Simulation summary

| crystal | space group | system | theory | remark | result | expt. |
|---|---|---|---|---|---|---|
| ZnAlAsSe | R3m | - | HSE06 | - | computed bandgap energy 2.36 eV | - |
| PaScTc2 | Fm-3m | (111) facet | r²SCAN+rVV10 | - | E_surf 2.10 J m⁻² | - |
| Pt2CuAl | P4/mmm | (112) facet | r2SCAN | - | E_vac − E_F 4.77 eV | - |
| La4IrTe3 | Cmmm | - | r²SCAN+rVV10 | - | elongation of the equilibrium morphology 1.01; equilibrium crystal shape (ECS) flatness 1.012; area fraction of the dominant facet family in the Wulff shape 63 %; mean surface energy of the equilibrium morphology 0.65 J m⁻²; formation energy E_f of 5 nm NPs -1.370 eV/atom; ECS sphericity 0.84 | - |
| LuPO4 | I41/a | - | HSE06 | - | E_form -3.05 eV/atom | LuPO4 (I41/amd): formation enthalpy -1956 kJ/mol (powder, 298.15 K, oxide-melt solution calorimetry) |
| Pt2Cu | Pnma | (102) surface | r2SCAN | on (102), with the saddle 0.78 eV below the gas | H2S dissociation barrier starting from the gas-phase molecule at the r2SCAN level 0.00 eV | - |
| Hf5ZrN3 | C2/m | (001) facet | r2SCAN | - | E_vac − E_F 4.04 eV | - |
| Ca8Ta11AsO38 | P2 | (20-1) surface | r2SCAN | perhaps lowered by a distortion | E_surf 1.00 J m⁻² | - |
| BaCu2SiS4 | P3121 | - | a calculation of effective masses (r²SCAN on HSE06's structure, without spin-orbit coupling) | - | conduction-band density of states effective mass 0.27 m₀; valence-band DOS effective mass 2.58 m₀; average hole effective mass 2.08 m₀; smallest vertical gap to the next band up among states near the conduction band edge 0.09 eV; electron effective mass in the lightest direction 0.25 m₀; largest principal value of the conduction-band effective mass tensor 0.31 m₀ | - |
| Mg5Te4S | I-4 | - | DD-r²SCANH with spin-orbit coupling | - | smallest vertical gap relative to the band gap E_g, both from DD-r2SCANH 0.00 eV | - |
| MnAl15Sn8O32 | P1 | - | r2SCAN | - | modulus of rigidity 33 GPa; Young's modulus 85 GPa | - |
| Fe3Co3Si2 | R3m | (01-18) surface | RPBE | - | O adsorption energy (RPBE) -0.337 eV | - |
| Mg7CrTa16O48 | Fmmm | - | PBEsol | - | maximum local magnetic moment 2.66 μB; magnetic polarization J 0.06 T; Fermi-level spin polarization magnitude 66 %; magnetic energy difference ΔE = E_other − E_FM (lowest-energy other order) 4 meV per magnetic atom | - |
| La2Ti2O7 | Cmc21 | (010) surface | band alignment (HSE06, as a correction to r²SCAN) | - | barrier height for electron injection from GaN (HSE06) 0.23 eV; hole barrier height Φ_h from GaN (HSE06) 1.11 eV; limiting energy barrier from GaN at the lowest-energy facet with the HSE06 hybrid functional 0.23 eV | - |
| MnP-type PdSi | Pnma | dilute Tc solute | r2SCAN | - | E_sol(Tc_Pd) -1.13 eV; E_sol(Tc_Pd) at the solubility limit 0.43 eV; misfit volume of substitutional technetium on the palladium sublattice -1.5 Å³; Tc–vacancy binding energy for Tc on the Pd site -0.60 eV | - |
| Bi2InTe4 | R-3m | - | r²SCAN+rVV10, harmonic | - | lowest zone-centre optical mode frequency calculated with r2SCAN (negative if imaginary) 28 cm^-1; maximum Γ-point phonon frequency ω_max (r²SCAN, no non-analytic term correction) 140 cm^-1; lowest phonon frequency at cell-doubling wave vectors from r2SCAN (negative values denote imaginary modes) 14 cm^-1; largest imaginary phonon frequency (r2SCAN, given as negative, 0 if none) 0 cm^-1; maximum phonon energy ħω_max (r²SCAN) 140 cm^-1; first moment of the normalized r2SCAN phonon density of states 79 cm^-1 | - |
| Ca2AgGa7 | P-4m2 | - | r2SCAN | - | E_form -0.41 eV/atom | - |
| Sr2FeO3 | Immm | - | r2SCAN | - | volume 14.9 Å³ per atom | - |
| Cu2CdGeTe2S2 | C2 | - | r2SCAN | - | computed bandgap energy 0.39 eV | - |
| LaCu5Si3 | Cmcm | - | r2SCAN | - | elongation of the equilibrium morphology 1.05; equilibrium crystal shape (ECS) flatness 1.01; area fraction of the dominant facet family in the Wulff shape 22 %; mean surface energy of the equilibrium morphology 1.385 J m⁻²; formation energy E_f of 5 nm NPs -0.186 eV/atom; ECS sphericity 0.96 | - |
| SrMg2Sb2 | P-3m1 | - | r2SCAN | - | E_form -0.94 eV/atom | - |
| L12 Ni3Sn | Pm-3m | - | r2SCAN | - | rms Fermi velocity 1.55 10⁵ m/s; ω_p (E ∥ a) 1.74 eV; plasma frequency ω_p along b 1.74 eV; Drude plasma frequency for E ∥ c 1.74 eV | - |
| barium hexafluoronickelate(IV) | R-3m | - | r²SCAN+U | - | bulk modulus K 59 GPa | - |
| CuGa7As6Te2 | P-4m2 | (001) surface | r2SCAN | may be polar | E_surf 1.07 J m⁻² | - |
| Ho2Rh3Ga | R-3m | - | r2SCAN | - | average energy of a set of vacancies 1.54 eV | - |
| Zn3Ta2O8 | C2/c | - | evGW0 | - | computed bandgap energy 6.14 eV | band gap 4.5 eV (powder, UV-Vis diffuse reflectance) |
| niobium(IV) selenide | P63/mmc | - | vdW-DF-cx | - | theoretical density 6.63 g/cm3; energy above the convex hull of competing phases -30 meV/atom; D(E_F) 0.90 per eV per atom | density 6.25 g/cm³ |
| Nb3Al2C | P4132 | - | PBEsol | - | total magnetic moment per atom 0.00 μB/atom | - |
| TiVCu2 | P4/nmm | (103) facet | r2SCAN | - | E_surf 2.11 J m⁻² | - |
| Sc3GeN2 | P63/mmc | point defect F_i | revTPSS | - | F binding energy (one added atom) 2.48 eV; change in cell volume induced by one extra fluorine atom 6.7 Å³; change in total magnetic moment of the cell on adding one F atom 0.00 μB | - |
| GaMoO4 | I41md | - | r²SCAN+U | - | theoretical density 5.99 g/cm3; energy above the convex hull of competing phases 20 meV/atom | - |
| Mg8Cd4Zn4OS15 | Cm | - | r²SCANh | - | volume 21.6 Å³ per atom | - |